Simulation summary

According to GGA-PBE, a sheet of Hf3SSe5 (space group Cm) (1 layer) has a calculated band gap of 0.83 eV.
According to PBE+D3(BJ), a two-dimensional crystal of Pt$_{2}$PBr (space group R3m) (3L) (remark: doubtful: the gap is so narrow that the bands may be crossed or inverted) has a calculated band gap of 0.04 eV.
At the revPBE level, a TiZrN$_{2}$(100) slab (space group Pmmn) (9.3 Å thin film) shows a calculated band gap of 0.00 eV.
According to GGA-PBEsol, an Al$_{3}$Ga$_{2}$P$_{2}$As$_{3}$(100) slab (space group Imm2) (8.0 Å thin film) has a calculated band gap of 1.16 eV.
According to DFT-LDA, a two-dimensional crystal of TlGeF$_{3}$ (space group P2$_{1}$/m) (2L) has a calculated band gap of 3.29 eV.
At the PBE+D3(BJ) level, a two-dimensional crystal of BiSbS$_{3}$ (space group R3m) (2L) shows a calculated band gap of 0.62 eV.
According to HSE06@PBE, an AlGa$_{4}$PAs$_{4}$(100) slab (space group Imm2) (4.0 Å thin film) (remark: doubtful: the k-points may have missed a band edge, or a crossing of bands) has a calculated band gap of 2.41 eV.
According to GGA-PBE, a SnSiO$_{4}$(010) slab (space group Cmmm) (9.7 Å thin film) has a calculated band gap of 1.37 eV.
At the HSE06@PBE level, a two-dimensional crystal of GaIn$_{2}$Se$_{3}$ (space group Cm) (1L) shows a calculated band gap of 2.31 eV.
According to GGA-PBEsol, the (110) surface of Ti2VN3 (space group I4/mmm) (8.3 Å film) has a calculated band gap of 0.00 eV.
According to GGA-PBE, a Ga$_{2}$BaAs$_{2}$(010) slab (space group P2$_{1}$/c) (20.2 Å thin film) has a calculated band gap of 0.63 eV.
At the r2SCAN meta-GGA level, Nb$_{2}$Ta$_{3}$C$_{5}$ (space group Immm) shows a calculated band gap of 0.00 eV.
According to HSE06@PBE, an aluminium oxide(11-20) slab (space group R-3) (7.2 Å thin film) has a calculated band gap of 5.34 eV. When bulk Al2O3 (phase not stated) is measured, the band gap is 8.7 eV (approximate value).
At the GGA-PBE level, Ca4InBi (space group P4mm) shows a calculated band gap of 0.00 eV.
At the HSE06@PBE level, an Al$_{2}$LiNaO$_{4}$(010) slab (space group C2/m) (4.3 Å thin film) shows a calculated band gap of 4.06 eV.
At the AM05 level, zinc blende beryllium selenide shows a calculated band gap of 2.61 eV. When it is measured, the band gap is 4.2 eV.
According to GGA-PBE, an Al$_{3}$Co(111) slab (space group Pm-3m) (8.7 Å thin film) has a calculated band gap of 0.00 eV.
At the HSE06 hybrid DFT level, a Pb$_{2}$SSe(11-20) slab (space group R-3m) (8.6 Å thin film) shows a calculated band gap of 1.89 eV. Experiment gives bulk PbS0.5Se0.5 (alloy, Fm-3m) a band gap of 0.33 eV (300 K).
According to GGA-PBEsol, a Ni$_{4}$MoTi(110) slab (space group C2/m) (10.1 Å thin film) has a calculated band gap of 0.00 eV.
At the r²SCANh level, zinc blende ZnSe (space group F-43m) shows a calculated band gap of 2.57 eV. Experiment gives ZnSe (F-43m) a band gap of 2.7 eV (bulk).
According to GGA-PBEsol, a (100) film of SnGeO4 (about 10 Å thick ({110} on the underlying tetragonal axes)) has a calculated band gap of 0.65 eV.
According to PBEsol0, Ga$_{2}$Al$_{2}$P$_{3}$As (space group Amm2) has a calculated band gap of 2.64 eV.
At the HSE06@PBE level, a carbon(111) slab (space group Fd-3m) (4.1 Å slab, dangling bonds saturated with H) shows a calculated band gap of 3.84 eV. As measured, bulk C (diamond, Fd-3m) has a band gap of 5.48 eV (CVD).
At the r2SCAN meta-GGA level, phenacite-type germanium(IV) nitride shows a calculated band gap of 2.68 eV.
At the HSE06 hybrid DFT level, a two-dimensional crystal of BiSbTe$_{3}$ (space group R3m) (2L) shows a calculated band gap of 0.70 eV.
According to GGA-PBE, a BiSc$_{2}$O$_{4}$Br(101) slab (space group P4/mmm) (3.6 Å thin film) has a calculated band gap of 2.29 eV.
At the PBE0@PBE level, beta-gallia shows a calculated band gap of 4.42 eV. Experiment gives it a band gap of 4.85 eV (β, approximate).
According to RPBE, a β-silicon nitride(0001) slab (7.3 Å thin film) has a calculated band gap of 1.79 eV. In experiments on bulk Si3N4 (amorphous), the band gap is 5.0 eV (298 K).
According to GGA-PBE, CuAgF$_{4}$ (space group P2$_{1}$/c) (remark: doubtful: the gap is so narrow that the bands may be crossed or inverted) has a calculated band gap of 0.02 eV.
According to GGA-PBE, an Al$_{2}$Ga$_{3}$Sb$_{5}$(11-20) slab (space group R3m) (4.4 Å thin film) has a calculated band gap of 1.13 eV. As measured, Al0.4Ga0.6Sb (alloy, F-43m) has a band gap of 1.16 eV (300 K, cast ingot, p-type 8.6e17 to 2.8e18 cm-3, optical).
At the HSE06@PBE level, a two-dimensional crystal of 2H-tin(IV) sulfide (space group P-3m1) (3L) shows a calculated band gap of 2.26 eV. As measured, SnS2 (P-3m1) has a band gap of 2.27 eV (monolayer).
According to rev-vdW-DF2, a two-dimensional crystal of PtNiO$_{4}$ (space group P2/m) (1L) has a calculated band gap of 0.55 eV.